Compound; Symmetry; Case; Theory; Remark; Result; measured
Hf2SnS5Se; -; V substituting for Hf (next to 6 S) in a sheet, 1 in 6; LDA; -; theoretical gap between filled and empty levels 0.000 eV; -
BaPdAgZn; R3m; (11-20) surface, 6.7 Å film; r2SCAN+D3(BJ)-ATM; -; density of states within about 0.2 eV of the Fermi level 0.347 states/eV per atom; -
InGaAl3As5; Cm; (010) surface, 6.1 Å film; PBEsol; -; surface energy 0.8 J/m2; -
ordered Ta0.5Nb0.5Sn2; I4/mcm, tetragonal; lead at the tin position, 1 in every 16 substituted; HSE06; -; substitution energy 0.5 eV; -
La3YPtCu3; Pmm2; -; PBEsol; -; "longitudinal speed of sound in a polycrystal 3.229 km/s; transverse speed of sound in a polycrystal 1.442 km/s; elastic Debye temperature 169.8 K"; -
Rh2Pt3(101) slab; I4/mmm, tetragonal; 8.1 Å thick film; PBEsol; -; work function 5.1 eV; -
Ca6ZnGa(100) slab; I4/mmm, tetragonal; 7.8 Å thick film; r2SCAN; -; "mean distance to the nearest neighbour 3.300 Å; distance between the film's outermost nuclei 5.458 Å; shortest distance between two atoms 3.085 Å"; -
Ru4Cu3O12; Im-3, cubic; tin at the ruthenium position, Sn doping level: 12.5%; r2SCAN; -; "lattice constant a 7.341 Å; mean distance from the doped site to its 6 nearest neighbours 2.024 Å; change in volume per atom 1.439 %"; -
ordered SnS1.5Te0.5; P3m1, trigonal; bromine at the sulfur position (site 3 of 6), 1 in every 18 substituted; HSE06+D3(BJ); -; density of states within about 0.4 eV of the Fermi level 0.209 states/eV per atom; -
Co3Ni; Pmmn, orthorhombic; -; HSE12s; doubtful: the cells may be in different spin or electronic states, so their differences needn't come from the stated change; "density of states within about 0.2 eV of the Fermi level 0.263 states/eV per atom; spin polarisation near the Fermi level -22.10 %; largest spin moment on one atom 2.225 μB"; -
MgNi2In(10-10) slab; P63/mmc, hexagonal; 7.4 Å thick film; PBEsol; -; work function 4.5 eV; -
Sr2CuO3 (distrontium cuprate); Immm, orthorhombic; carbon at the oxygen position (next to 1 Cu), 1 in every 15 substituted; LDA; -; density of states within about 0.4 eV of the Fermi level 0.270 states/eV per atom; -
Ca2MgCu3Sn4; C222, orthorhombic; lithium at the copper position (8-fold site), 1 in every 9 substituted; AM05; doubtful: it includes the strain energy of another functional's geometry; substitution energy -0.6 eV; -
SrYAgSTe2; Cmcm, orthorhombic; neutral yttrium vacancy defect, 36-atom host supercell; r2SCAN; doubtful: the cell, or its vacuum, may be too small for this result; "mean outward shift of the defect site's first shell of neighbours 0.055 Å; largest shift of a host atom 0.315 Å"; -
Ca3PtNi8; R-3m, rhombohedral; barium at the calcium position (20-fold site), 1 in every 9 substituted; PET-OMat-S (machine-learned potential); -; substitution energy 1.3 eV; -
ordered GaP0.125As0.875; Cm, monoclinic; zinc at the gallium position (site 2 of 8), 1 in every 16 substituted; HSE06; -; substitution energy 1.0 eV; -
ilmenite-type zinc metagermanate; R-3, rhombohedral; cadmium at the zinc position, 1 in every 8 substituted; AM05; doubtful: it includes the strain energy of another functional's geometry; substitution energy 1.0 eV; -
monoclinic wolframite-type CuWO4; P2/c; (001) surface, 10.0 Å film; HSE06; not the ground state; net magnetic moment 0.2 μB/atom; -
Sc4HfRu(110) slab; P4/mmm, tetragonal; 6.8 Å thick film; PET-OMAD-S (machine-learned potential); -; surface energy 1.4 J/m2; -
BaUSi2O8; Cmcm, orthorhombic; neutral oxygen vacancy defect (site 2 of 5), 24-site supercell, all Δμ = 0 relative to the elemental phases; PBEsol; -; formation energy 4.5 eV; -
Ba2MgBi2(100) slab; Cmc21, orthorhombic; 5.0 Å thick film; PBEsol; -; surface energy 0.6 J/m2; -
monoclinic ZrO2; P21/c; Bi substituting for Zr, 1 in 16; HSE06; -; "theoretical widest gap near the Fermi level 2.831 eV; theoretical gap between filled and empty levels 1.043 eV; net spin moment of the cell 1 μB; largest spin moment on one atom 0.175 μB"; undoped ZrO2 (P21/c): band gap 5.5 eV
Li3NbO4 (lithium orthoniobate); Pmn21, orthorhombic; neutral interstitial oxygen, 32-site supercell, all Δμ = 0 relative to the elemental phases; PBEsol; -; formation energy 1.0 eV; -
Ba2CuGe2O7(100) slab; P-421m, tetragonal; 8.5 Å thick film; PBEsol; -; ionization energy 4.0 eV; -